DFT results

| Compound | Space group | System | experimental value | Theory | Remark | Result |
|---|---|---|---|---|---|---|
| intermetallic NiPd | R-3m | (11-20) surface, 8.1 Å thick film | - | GGA-PBE | - | net spin moment 0.5 μ_B/atom |
| B20 NiSi | P213 | (001) surface, 4.5 Å film | - | PET-OMAD-S (machine-learned potential) | - | surface energy per unit area 1.1 J m⁻² |
| InAl2N3 | Cm | Co substituting for Al (site 4 of 4), 1 in 12 | - | GGA-PBE | - | cell parameter a 12.11 Å; length of lattice vector b 3.261 Å; c lattice constant 7.722 Å; average distance from the impurity site to the 4 nearest atoms 1.987 Å; change in average atomic volume 0.377 % |
| AsKMg2S | I-4m2 | - | - | HSE06 | - | calculated Eg 1.7 eV |
| SiGe | Ama2 | (010) surface, 11.1 Å film, hydrogen-capped | Si0.5Ge0.5 (alloy, amorphous): optical gap = 1.45 eV (film, hydrogenated a-Si,Ge:H, about 50 at.% Ge, glow discharge, Tauc plot) | PBE0@PBE | - | calculated Eg 2.4 eV |
| Ge2N4Si | P2_1/m | (010) surface, 6.0 Å thick film | - | HSE06@PBE | - | calculated Eg 2.6 eV |
| indium aluminum antimonide In5AlSb6 | Pmm2 | neutral indium monovacancy (VIn) (site 3 of 3), 24-atom supercell | - | PBE+D3 | - | calculated energy of the lowest unoccupied state relative to the highest occupied state 0.000 eV |
| rutile-type silica | - | (100) surface, 10.5 Å thick film | bulk SiO2 (P42/mnm): optical gap = 8.75 eV (single crystal, 290 K, optical absorption threshold) | HSE06@PBE | - | calculated Eg 6.7 eV |
| rutile SnO2 | P42/mnm | (100) surface, 11.9 Å film | bulk SnO2 (rutile, P42/mnm): band gap = 3.7 eV (0 K) | HSE06@PBE | - | calculated Eg 2.9 eV |
| zirconium tantalum carbide ZrTa2C3 | Pmmn | (010) surface, 4.6 Å thick film | - | rev-vdW-DF2 | doubtful: it includes the strain energy of another functional's geometry | surface energy per unit area 2.2 J m⁻² |
| Al3BN4 | P-43m | - | - | GGA-PBE | - | maximum zone-centre vibrational frequency of the computational cell 752.2 cm⁻¹; formation energy referenced to the F-43m phases of BN and AlN 216.7 meV per atom |
| Ni2CuZn | Fm-3m | - | - | GGA-PBEsol | doubtful | average DOS within approximately ±0.2 eV of the Fermi level 0.320 states/eV per atom |
| FePdNi2 | I4/mmm | (100) surface, 5.4 Å film | - | GGA-PBEsol | - | workfunction 4.8 eV |
| ordered Rb0.4K0.6Cl | C2/m | (010) surface, 10.7 Å thick film | - | GGA-PBEsol | - | EA 1.2 eV |
| ordered Hf0.5Ti0.5SSe | Pm | sheet, number of layers: 2 | - | PBE+D3(BJ) | doubtful | average DOS within approximately ±0.2 eV of the Fermi level 0.118 states/eV per atom |
| ordered CdSe0.6Te0.4 | Imm2 | (100) surface, 9.0 Å thick film | - | PET-OMat-S+D3(BJ) (machine-learned potential) | - | surface energy per unit area 0.4 J m⁻² |
| ilmenite-type lithium niobate | - | neutral native niobium interstitial (Nb_i), 40-atom supercell | undoped LiNbO3 (R3c): optical gap = 3.8 eV (optical absorption) | HSE06@PBE | - | calculated widest band gap in the vicinity of the Fermi level 2.703 eV; calculated energy of the lowest unoccupied state relative to the highest occupied state 0.689 eV; net μ_spin per cell 0.996 μB; maximum spin magnetic moment on a single atom 0.216 μB |
| AlAs2B | I2_12_12_1 | phosphorus replacing arsenic (PAs) (site 1 of 3), 1 of 16 replaced | - | GGA-PBEsol | - | cell parameter a 5.229 Å; length of lattice vector b 5.355 Å; c lattice constant 20.23 Å; average distance from the impurity site to the 2 nearest atoms 2.022 Å; change in average atomic volume -0.889 % |
| ordered ZrSe1.5S0.5 | Cm | sheet, number of layers: 2 | - | PBE+D3(BJ) | - | calculated smallest direct gap 0.394 eV |
| lanthanum nickel tin hydride LaNiSnH2 | P6_3/mmc | (11-20) surface, 4.4 Å thick film | - | r²SCAN | - | average DOS within approximately ±0.2 eV of the Fermi level 0.596 states/eV per atom |
| hafnium tantalum selenide Hf3TaSe8 | C2/m | - | - | PBE+D3(BJ) | - | cell parameter a 13.71 Å; length of lattice vector b 3.634 Å; c lattice constant 12.61 Å; crystallographic density Dx 8.031 g/cc; average nearest-neighbor distance 2.634 Å; cell angle beta (conventional cell) 117.4 ° |
| C54 titanium digermanide | - | (010) surface, 8.5 Å thick film | - | PET-OMat-S (machine-learned potential) | - | surface energy per unit area 1.3 J m⁻² |
| CoNiCu | P3m1 | - | - | GGA-PBEsol | - | average DOS within approximately ±0.4 eV of the Fermi level 1.027 states/eV per atom; electron spin polarization in an energy window around EF -64.80 %; maximum spin magnetic moment on a single atom 1.686 μB |
| titanium vanadium silicide TiVSi2 | Cmmm | (010) surface, 8.4 Å thick film | - | PET-OMat-S (machine-learned potential) | - | surface energy per unit area 1.1 J m⁻² |
| indium gallium aluminum nitride In2Ga3AlN6 | P3m1 | neutral nitrogen monovacancy (VN) (site 3 of 6), 48-atom supercell | - | optB88-vdW | doubtful | net μ_spin per cell 0.238 μB; maximum spin magnetic moment on a single atom 0.042 μB |
| strontium tin phosphide SrSnP | - | (100) film, ~9 Å thick, indexed on the ordered crystal's axes, outermost Sn replaced by Cd | - | PBE+D3(BJ) | - | average DOS within approximately ±0.2 eV of the Fermi level 0.442 states/eV per atom |
| NbWS2Se2 | P3m1 | Cr substituting for W, 1 in 4 | - | rev-vdW-DF2 | doubtful | cell parameter a 3.299 Å; c lattice constant 12.52 Å; average distance from the impurity site to the 6 nearest atoms 2.422 Å; change in average atomic volume -1.025 % |
| 2H delafossite copper aluminum oxide | - | (11-20) surface, 7.1 Å thick film | - | GGA-PBEsol | - | ionisation energy 4.6 eV |
| Ge5Si3 | P3m1 | Al substituting for Ge (site 3 of 5), 20% Al | - | MS2 | - | calculated energy of the lowest unoccupied state relative to the highest occupied state 0.000 eV |
| intermetallic MoAg | P2_1/m | - | - | GGA-PBEsol | - | shortest interatomic distance 2.567 Å |
| WC-type NbN | P-6m2 | (11-20) surface, 7.4 Å film | - | RPBE | - | average DOS within approximately ±0.2 eV of the Fermi level 0.557 states/eV per atom |
| intermetallic Pd5Ni | P-3m1 | - | - | PET-OMat-S (machine-learned potential) | - | K0 162 GPa |